Computed values

crystal & symmetry & system & functional & remark & result & lab value \\
\hline
AlGa$_{2}$N$_{3}$ & #156 & - & PET-OMat-S (machine-learned potential) & - & volume per atom 11.4 Å3/atom & - \\
ScInN$_{2}$ & #31 & - & WC & - & average electron effective mass 0.34 mₑ & - \\
ScBiO$_{2}$Te & #107 & (110) biaxial strain, ε = -3% & GW (G0W0 from PBE) & - & theoretical bandgap 1.58 eV & - \\
rutile hafnia & #136 & - & PBE & - & min. optical phonon freq. at Γ (imag. as negative) 95.74 cm⁻¹ & - \\
Ga$_{8}$N$_{5}$P$_{3}$ & #156 & - & PET-OMat-S (machine-learned potential) & - & C44 58.06 GPa; ν$_{H}$ 0.257; H$_{V}$ (empirical estimate) 9.596 GPa; polycrystalline P-wave velocity 6.206 km s⁻¹; polycrystalline transverse sound velocity 3.550 km s⁻¹; Debye temperature from elastic wave velocities 477.9 K & - \\
PtAl$_{4}$ & #87 & - & PBE & - & density of states N(E) averaged over approximately E$_{F}$ ± 0.2 eV 0.377 states/eV per atom & - \\
Mn7FeNi8 & Fmmm & +1% uniaxial strain along [100] & PBE & - & volume per atom 12.3 Å3/atom & - \\
geikielite (MgTiO3) & R-3 & - & SevenNet-l3i5 (machine-learned potential) & - & volume per atom 10.5 Å3/atom & volume = 10.26 Å³/atom (diffraction) \\
FeNiHf$_{2}$O$_{6}$ & #146 & (0001) biaxial strain, ε = +3% & PBEsol & - & volume per atom 11.5 Å3/atom & - \\
nickel(II) bromide & #136 & - & rev-vdW-DF2 & doubtful: a missing or small moment may come from starting with too little spin, or none & unit cell dimension a 6.001 Å; length of lattice vector c 3.636 Å; ρ 5.543 g/cc; average distance from each atom to its closest neighbor 2.430 Å; minimum pair distance r$_{min}$ around Ni sites 2.430 Å & NiBr2 (trigonal, R-3m): density = 5.098 g/cm³ \\
zinc-blende indium(III) arsenide & - & (001)-plane biaxial strain: -4.5%, cell clamped out of plane & GFN1-xTB (tight binding) & without LO-TO splitting & highest optical phonon frequency at Γ 276 cm⁻¹ & unstrained InAs (zincblende, F-43m): highest zone-centre phonon = 217.4 cm⁻¹ (300 K, polarized micro-Raman) \\
Cd$_{4}$Te$_{3}$Se & #215 & (111) biaxial strain, ε = +1% & PBE & - & total energy per atom referenced to zero strain 1.167 meV per atom; average in-plane stress (σ$_{xx}$ + σ$_{yy}$)/2 (tensile > 0) 0.661 GPa & - \\
Au$_{2}$Cu$_{2}$InSb & #107 & - & PBEsol & - & ρλ along the c-axis 27.59 10⁻¹⁶ Ω m² & - \\
EuRu$_{2}$GaAs & #107 & (001) biaxial strain, ε = -0.75% & PBE & doubtful & density of states N(E) averaged over approximately E$_{F}$ ± 0.2 eV 1.226 states/eV per atom; DOS spin polarization near E$_{F}$ 51.61 % & - \\
magnesium telluride & #216 & - & r²SCAN & - & volume per atom 33.8 Å3/atom & MgTe (P63mc): volume = 32.42 Å³/atom (diffraction) \\
WMoS2Se2 & P-6m2 & +1% biaxial strain in the (0001) plane, other dimensions held & PBE+D3(BJ) & - & min. optical phonon freq. at Γ (imag. as negative) 30.69 cm⁻¹ & - \\
W$_{3}$O$_{8}$ & #65 & (001) biaxial strain, ε = -0.75% & CHGNet 0.3.0 (machine-learned potential) & - & volume per atom 12.0 Å3/atom & - \\
calcium selenogallate & #82 & - & r²SCAN & - & volume per atom 26.7 Å3/atom & CaGa2Se4 (Fddd): volume = 25.00 Å³/atom (diffraction) \\
CoAs2 & Pa-3 & - & optB88-vdW & - & density of states N(E) averaged over approximately E$_{F}$ ± 0.4 eV 0.907 states/eV per atom; total energy with respect to the P21/c structure 171.7 meV per atom & - \\
ZrTaAlC & #164 & - & LDA & - & volume per atom 15.2 Å3/atom & - \\
TaNbN$_{2}$ & #38 & +1% [100] uniaxial strain, lateral dimensions fixed & MACE-MPA-0 (machine-learned potential) & - & total energy per atom referenced to zero strain 1.814 meV per atom; axial stress under uniaxial loading (tensile positive) 5.383 GPa & - \\
cobalt monoboride & #63 & -1.2% uniaxial deformation along [100] & PET-OMat-S (machine-learned potential) & without LO-TO splitting & highest optical phonon frequency at Γ 668 cm⁻¹ & - \\
Rb$_{2}$Ca$_{2}$Cl$_{5}$Br & #65 & - & RPBE & - & theoretical lowest direct bandgap 5.123 eV & - \\
chromium mononitride & #225 & in the NbN lattice & r²SCAN & doubtful & density of states N(E) averaged over approximately E$_{F}$ ± 0.2 eV 0.109 states/eV per atom & - \\